Computed values

Within GGA-PBEsol, LaIr₂Si₂ (I4/mmm) is found to have a density ρ of 11.16 g/cm^3 and a DOS(E_F) of 0.42 per eV per atom.
Within r²SCAN, NaSrTaSiO₆ (F4̄3m) is found to have a bulk modulus B_0 of 223 GPa.
Within r²SCAN, W₁₀Ga₂C₉ (P6̄m2) is found to have a net spin moment of 0.00 μB per atom.
Within r²SCAN, Li₁₃Nb₁₆O₃₂ (P3̄m1) is found to have a bulk modulus B_0 of 123 GPa.
Ir₃Si (Cmcm) was studied in r²SCAN, where its density ρ equals 17.19 g/cm^3, its decomposition energy (negative if stable) equals 108 meV/atom, its cohesive energy of the solid equals 6.80 eV atom⁻¹ and its DOS(E_F) equals 0.88 per eV per atom. Experimentally, Ir3Si (I4/mcm) has a density of 18.511 g/cm³ (X-ray).
Within r²SCAN, KHf3Ti6Sn2Bi3 (C2/m) is found to have an E_form of -0.34 eV atom⁻¹.
Be2Sn3Se3S3Cl4 (P-1) was studied in r²SCAN, where its mean atomic volume equals 30.0 Å³ per atom.
Within r²SCAN, Ca₅Ga₆O₁₄ (Cm) is found to have a bulk modulus B_0 of 103 GPa.
Within r²SCAN, epsilon-gallium selenide (element: Ga) is found to have an average screening-induced shift of the gallium 2p3/2 level of 0.89 eV.
RhAl (P213) was studied in r²SCAN, where its lowest E_f (antisite pair) equals 2.39 eV.
LiBiS2 (Fdd2) was studied in r²SCAN, where its density ρ equals 5.36 g/cm^3, its decomposition energy (negative if stable) equals 12 meV/atom and its cohesive energy of the solid equals 3.28 eV atom⁻¹.
Within r²SCAN, AgNi₄O₈ (I4/m) is found to have an E_form of -0.89 eV atom⁻¹.
Within derived from HSE06, and from the study of a defect (r²SCAN, against HSE06's band edges, with one trapped carrier's self-interaction removed), Li incorporated on the Zn sublattice in Rb₂Zn₂O₃ (C2/m) is found to have a depth of the dopant acceptor level from the nearest band edge of 1.22 eV.
Within r²SCAN+rVV10, CsScTe₄ (C2/c) is found to have a net spin moment of 0.00 μB per atom.
Within HSE, LiAl₅O₂N₄ (Pmc2₁) is found to have a calculated direct band gap of 5.48 eV.
the (110) CoBe₄Si surface (F4̄3m) was studied in RPBE (remark: on (110), O next to Be, H to Be and Co), where its RPBE energy barrier for H₂O dissociation from the molecularly adsorbed state equals 0.41 eV, its RPBE transition-state energy for H₂O dissociation equals -0.43 eV and its final-state energy E_FS for H₂O dissociation (adjacent fragments, RPBE) equals -1.50 eV.
As₂TeSe₂ (C2/m) was studied in r²SCAN+rVV10, where its mean atomic volume equals 26.1 Å³ per atom.
Within r²SCAN, CsKAl₂Si₂ (P4mm) is found to have a mean atomic volume of 28.3 Å³ per atom.
Within r²SCAN+rVV10, Sr₂RuSi (R3m) is found to have a mean formation energy of a set of vacancies of 1.55 eV.
GdSnI8O23Cl (P1) was studied in r²SCAN+rVV10, where its mean atomic volume equals 16.4 Å³ per atom.
Within an estimate of Ce³⁺'s light (r²SCAN+U ΔSCF and a learned potential's force constants), Sr₂BN₂F (Pnma) is found to have an estimated ΔE_Stokes(Ce³⁺) of 0.32 eV and an est. emission FWHM per band (Ce³⁺ doublet, 300 K) of 232 meV.
Cs2RbLi2Te2 (P4/nmm) was studied in r²SCAN+rVV10, where its net spin moment equals 0.00 μB per atom.
CaSbAsO₆ (P312) was studied in HSE, where its calculated direct band gap equals 5.40 eV.
Within r²SCANh, Be₄₉C₁₇N₁₀ (F4̄3m) is found to have a calculated direct band gap of 3.21 eV, a density ρ of 2.56 g/cm^3 and a decomposition energy (negative if stable) of 42 meV/atom.
Within r²SCAN, Ba₃Ir₂O₉ (R3̄m) is found to have a mean atomic volume of 14.0 Å³ per atom.
Within r²SCAN, Os3Ir (P63/mmc) is found to have a mean atomic volume of 14.0 Å³ per atom.
the (102) Ba₁₀CuB₅N₁₂ surface (P4₂/m) was studied in r²SCAN (remark: may be polar), where its surface energy per unit area equals 0.75 J/m2.
CsKAl₆O₄N₄ (C222) was studied in HSE, where its calculated VBM–CBM gap equals 5.15 eV.
Ta6B4C5 (C2/m) (no spin) was studied in r²SCAN, where its density ρ equals 12.80 g/cm^3, its cohesive energy of the solid equals 7.91 eV atom⁻¹ and its DOS(E_F) equals 0.196 per eV per atom.
Rb2Ca3Bi2O9 (R32) was studied in r²SCAN0, where its calculated VBM–CBM gap equals 4.33 eV.
Within r²SCAN+U, Fe₆Sb₆O₁₇ (P4̄) is found to have a maximum atomic magnetic moment μ_max of 3.88 μ_B, a μ_0M_s of 0.00 T and an energy of the lowest non-ferromagnetic order relative to the ferromagnetic state of -91 meV per magnetic atom.
the (110) LiAl₂VN₄ surface (I4̄2m) (same facet, different termination) was studied in r²SCAN, where its surface energy per unit area equals 2.19 J/m2.